DFT-PBE gives Al<sub>2</sub>B<sub>4</sub>N<sub>5</sub>P in Cm, monoclinic ((001) in-plane biaxial strain of +1.6%) a computed E<sub>g</sub> of 1.27 eV.
SevenNet-l3i5 (machine-learned potential) gives rutile-type CoF<sub>2</sub> a V/N of 12.1 Å³ per atom. As measured, CoF2 (P42/mnm) has a volume of 11.69 Å³/atom (diffraction).
SCAN gives NiPtFe<sub>2</sub> in Pmmm, orthorhombic (keeping the Fe<sub>2</sub>PtPd lattice) a DOS near E<sub>F</sub> (about ±0.2 eV) of 0.662 states/eV per atom, a mean magnitude of the group velocity on the Fermi surface of 4.322 10⁵ m/s, a spin polarization ratio near the Fermi energy of -60.34 % and a largest on-site spin moment of 3.162 Bohr magnetons.
DFT-PBEsol gives FePtNi6 in P4/mmm (+1.12% shear strain between [100] and [001]) a DOS near E<sub>F</sub> (about ±0.2 eV) of 1.229 states/eV per atom, a spin polarization ratio near the Fermi energy of -61.95 %, a largest on-site spin moment of 2.802 Bohr magnetons, a ΔE vs. the undeformed cell of 0.601 meV atom⁻¹ and a shear stress σ<sub>s</sub> of 1.558 GPa.